Simulation summary

SCAN+rVV10 gives monoclinic Nb2V2C3 in #12 a calculated bandgap of 0.0 eV.
r²SCAN gives monoclinic Au7Al3 in #12 a mean bond length between the Au site and its 12 nearest neighbours of 2.955 Å.
revTPSS predicts that orthorhombic palladium disulfide in #58 (+3.6% (100) biaxial strain) has an electronic DOS in a window of about ±0.2 eV centered on the Fermi energy of 0.573 states/eV per atom.
r²SCAN predicts that tetragonal HgMg4S5 in #82 has a calculated direct gap E_g,dir of 2.885 eV.
PBEsol gives orthorhombic AlB2N2Sb in #44 (fixed AlB2N2As cell) an electronic DOS in a window of about ±0.2 eV centered on the Fermi energy of 0.171 states/eV per atom.
r²SCAN predicts that tetragonal DyRu2Si2 in #139 has a formation enthalpy of -0.9 eV atom⁻¹.
rVV10 predicts that monoclinic C8H18N2Se4 in #12 has a m_e* of 1.42 m₀.
PBEsol gives tetragonal ScAu6Zn in #123 a bulk modulus of 149 GPa.
In the lab, C2H3N (Cmc21) shows a = 6.187, b = 5.282, c = 7.887 Å (206 K, diffraction, on the paper's own axes). HSE06+D3 gives beta-acetonitrile (C2H3N) in Cmc21 (+3% uniaxial strain along [010]) a length of lattice vector b of 5.355 Å, a length of lattice vector c of 7.697 Å, a density of 1.113 g cm⁻³, an average nearest-neighbor distance of 1.112 Å, a shortest C–neighbor distance in the first coordination shell of 1.091 Å and a distance from carbon to the furthest atom in its first coordination sphere of 1.155 Å.
mBJ gives orthorhombic CH4N2Se in #62 a m_h* (harmonic average over directions) of 1.742 m₀.
PBEsol gives cubic HfCu4Cd in #216 a bulk modulus of 152 GPa.
N12 predicts that monoclinic CsRb3Cu2Sn2 in #6 (+0.5% (010) biaxial strain) has an electronic DOS in a window of about ±0.2 eV centered on the Fermi energy of 0.721 states/eV per atom.
HSE06+D3 predicts that triclinic C3H5NTe2 in #2 (at p = 1 GPa) has an a of 5.638 Å, a length of lattice vector b of 7.028 Å, a length of lattice vector c of 8.263 Å, a density of 3.335 g cm⁻³, an average nearest-neighbor distance of 1.276 Å and a shortest C–neighbor distance in the first coordination shell of 1.087 Å.
In experiments on C4H12F4O2S2Sn2 (P-1), the volume is 11.90 Å³/atom (100 K, diffraction). r²SCAN+D3(BJ) gives triclinic C4H12F4O2S2Sn2 in #2 a volume of 12 Å^3/atom.
rev-vdW-DF2 predicts that trigonal ZrMo3S6Te2 in #156 has an electronic DOS in a window of about ±0.4 eV centered on the Fermi energy of 0.227 states/eV per atom.
rev-vdW-DF2+U predicts that rhombohedral ZnNiO2 in #160 (parallel spins) has a volume of 11 Å^3/atom.
LDA predicts that O'3-sodium nickelate (+1.5% biaxial (001) strain at constant perpendicular cell length) has a magnetic moment of 0.2 Bohr magnetons per atom.
Experiment gives unstrained Mo3Si (Pm-3n) a volume of 14.61 Å³/atom (diffraction). r²SCAN predicts that A15 trimolybdenum silicide (-1.5% [001] uniaxial strain) has a volume of 14 Å^3/atom.
PET-OMat-S (machine-learned potential) predicts that tetragonal Mg2Mo4NiRh5 in #139 (-2% (001) biaxial strain) has a volume of 14 Å^3/atom.
AM05 predicts that rhombohedral FeNiF6 in #148 (remark: doubtful: it includes the strain energy of another functional's geometry) has a formation enthalpy of -1.8 eV atom⁻¹.
PBEsol gives rhombohedral K2InBiI6 in #146 a calculated bandgap of 0.9 eV.
SevenNet-l3i5 (machine-learned potential) gives cubic Sr2MoCdO6 in #225 a v_L (polycrystal) of 5.084 km/s, a v_t (polycrystal) of 1.629 km/s and a θ_D from elastic constants of 226.6 K.
LDA predicts that Sc4PAsBi2 in Imma (C2/m order with 62% unlike pairs) has an electronic DOS in a window of about ±0.4 eV centered on the Fermi energy of 0.264 states/eV per atom.
PBEsol gives tetragonal La2Ti2O5Se2 in #139 a formation enthalpy of -2.9 eV atom⁻¹.
SevenNet-l3i5 (machine-learned potential) gives orthorhombic dicobalt boride in #62 (remark: doubtful: it relaxed to a cell whose proportions differ from the given one's by over 8%) a frequency of the lowest Γ-point optical mode (negative values denote imaginary frequencies) of 90.35 1/cm.
As measured, Si (phase not stated) has a density of 2.33 g/cm³ (p+ diffused layer). PBEsol gives simple cubic silicon an a of 2.517 Å, a density of 2.924 g cm⁻³, an average nearest-neighbor distance of 2.517 Å, a shortest Si–neighbor distance in the first coordination shell of 2.517 Å and a distance from silicon to the furthest atom in its first coordination sphere of 2.517 Å.
HSE06 predicts that monoclinic Cs4HfO4 in #12 has a calculated direct gap E_g,dir of 1.987 eV.
LDA gives orthorhombic FePtPd3Ni3 in #25 an electronic DOS in a window of about ±0.2 eV centered on the Fermi energy of 1.293 states/eV per atom, a spin polarization around the Fermi energy of -49.33 % and a largest local magnetic moment (spin contribution) of 2.993 μB.
revTPSS gives tetragonal TiCr5Tl2 in #115 an electronic DOS in a window of about ±0.2 eV centered on the Fermi energy of 0.760 states/eV per atom.
vdW-DF-cx gives orthorhombic MoRu5 in #65 (at p = 6 GPa) a calculated bandgap of 0.0 eV.
SCAN predicts that C6H14N8NiO2 in P21/c (at 4 GPa) has a m_e* of 1.66 m₀.
SCAN+rVV10 predicts that rhombohedral CrNiF6 in #148 has a largest local magnetic moment (spin contribution) of 1.976 μB.